First-principles data

evGW0@r2SCAN predicts that AgBaBrI2 (C2) has a computed smallest valence-to-conduction band gap at the same k-point of 4.827 eV.
GGA-PBEsol predicts that InO3Sc (Pnma) has a computed energy gap of 2.89 eV.
r2SCAN0 gives MgS2 (Pa-3) (-2% biaxial strain in the (001) plane) a computed smallest valence-to-conduction band gap at the same k-point of 4.622 eV.
GGA-PBEsol predicts that Ge3N8Si2Sn (Pm) (remark: doubtful: two programs disagree under PBEsol) has an E_form of -0.39 eV per atom.
HSE03+SOC gives N3OZr4 (Cmmm) a V/N of 11.9 Å3/atom.
HSE gives HgPb3S4 (P-43m) an electron effective mass m* of 0.26 mₑ.
HSE predicts that PtSiSn2Sr (I4mm) has a bulk modulus B of 79 GPa.
DFT-LDA gives orthorhombic perovskite potassium metaniobate (+2.25% shear strain between [001] and [100]) a mean high-frequency relative permittivity of 5.324 and an orientationally averaged refractive index in the long-wavelength limit of 2.307. As measured, unstrained KNbO3 (Amm2) has an electronic permittivity of 4.69 and a refractive index of 2.33 (at 633 nm).
HSE predicts that Ga3NPSb (P3m1) (+0.75% shear strain between [0001] and [11-20]) has a mean density of states in a window of roughly ±0.2 eV centred on E_F of 0.080 states/eV per atom, an elastic strain energy of 0.129 meV/atom and a τ of 0.279 GPa.
r2SCAN+D3(BJ) predicts that C4F12P2 (P-1) has an E_form of -1.53 eV per atom.
r2SCAN+rVV10 predicts that MnTe4Zn3 (P-42m) (remark: doubtful: it includes the strain energy of another functional's geometry) has an E_form of -0.52 eV per atom.
r²SCAN predicts that IMnO2Sb (P21/m) (remark: not the ground state) has a total magnetic moment per atom of 1.00 μ_B/atom.
r2SCAN+D3(BJ)-ATM gives copper aluminium disulphide (CuAlS2) (P63/mmc) (+2.4% uniaxial strain along [11-20]) (remark: without LO-TO splitting) a top zone-centre optical mode of 503 cm^-1. In the lab, unstrained CuAlS2 (I-42d) shows a highest zone-centre phonon of 446 cm⁻¹ (single crystal, 300 K, Raman scattering).
HLE16 gives PbFCl-type BaClF (+3.6% shear strain between [001] and [110]) a mean high-frequency relative permittivity of 2.465 and an orientationally averaged refractive index in the long-wavelength limit of 1.570. In experiments on unstrained BaClF (tetragonal, P4/nmm), the refractive index is 1.64 (at 589 nm).
GGA-PBEsol gives Be4Si3CN8 (C2) (-3.6% uniaxial strain along [001], other dimensions held) a wavenumber of the lowest-lying optical phonon at the Brillouin zone centre (negative if imaginary) of 180.6 cm^-1, a mean high-frequency relative permittivity of 4.574 and an orientationally averaged refractive index in the long-wavelength limit of 2.139.
r²SCAN gives Al3Fe2Mn (Cmmm) (on the lattice of MnFe2Ga3) a mean density of states in a window of roughly ±0.4 eV centred on E_F of 0.430 states/eV per atom, a max. Γ phonon freq. (computed cell) of 377.6 cm^-1 and a largest single-site spin moment (m_max) of 3.164 Bohr magnetons.
HSE gives AgCu3MgSn (R3m) a mean density of states in a window of roughly ±0.2 eV centred on E_F of 0.124 states/eV per atom.
SevenNet-l3i5 (machine-learned potential) predicts that Ga3Mg2Ru (R-3m) has an elastic tensor component C44 of 37.87 GPa, a ν_H of 0.366, a longitudinal acoustic velocity (polycrystalline average) of 4.836 km/s, a transverse acoustic velocity v_T in polycrystalline form of 2.224 km/s and a Debye characteristic temperature from elastic data of 291.4 K.
HSE gives Pb2Zn3S2Se3 (R3m) (on the lattice of Hg2Zn3S2Se3) a computed smallest valence-to-conduction band gap at the same k-point of 1.798 eV.
GGA-PBEsol gives Cd4SnSe5 (I4/mmm) (+2% uniaxial strain along [110], other dimensions held) a computed energy gap of 0.00 eV.
r²SCAN predicts that Au (Fm-3m) has an electrical resistivity at 300 K of 2.9 uOhm cm. Experimentally, Au (Fm-3m) has a resistivity of 2.35 μΩ cm (bulk).
GGA-PBEsol predicts that GaGeIO6 (P312) has a harmonic mean of the directional hole effective masses of 0.519 mₑ, an isotropic shear modulus μ (Hill approximation) of 43.90 GPa, an E_VRH of 116.0 GPa, an elastic tensor component C11 of 223.3 GPa and an elastic tensor component C12 of 125.9 GPa.
optB88-vdW gives O6PbSc2Sn (R3) (+1% biaxial strain in the (0001) plane) a V/N of 13.4 Å3/atom.
LAK gives CsLiS (P4/nmm) (remark: doubtful) a harmonic mean of the directional hole effective masses of 1.426 mₑ.